First-principles data

DFT (r2SCAN) run on ordered BaZr0.5Ti0.5O3 (Fm-3m), -0.5% uniaxial strain parallel to [111] finished: atomic volume = 13.7 A^3/atom
DFT (PBEsol) run on Sr2TiNbO6 (P4/mmm), -2.4% uniaxial strain parallel to [001] finished: atomic volume = 12.3 A^3/atom
DFT-LDA run on Mg2PtLi (P63/mmc) finished: atomic volume = 16.9 A^3/atom
PET-OMat-S (machine-learned potential) run on Ag8Cu7Al (P3m1), +1.5% uniaxial strain parallel to [11-20] finished: atomic volume = 15.2 A^3/atom
DFT-LDA run on GaAlNSb (P3m1) finished: atomic volume = 18.2 A^3/atom
DFT (PBE) run on ordered Cd0.5Hg0.5Te (P3m1) finished: atomic volume = 36.3 A^3/atom
PBE+D3(BJ) run on demicheleite-(Cl) (BiSCl) (Pnma), at 6 GPa finished: atomic volume = 22.1 A^3/atom [expt.: BiSCl (Pnma) at ambient pressure: volume = 25.33 Å³/atom (diffraction)]
rev-vdW-DF2 run on ordered TiSe0.5Te1.5 (P21/m) finished: atomic volume = 25.8 A^3/atom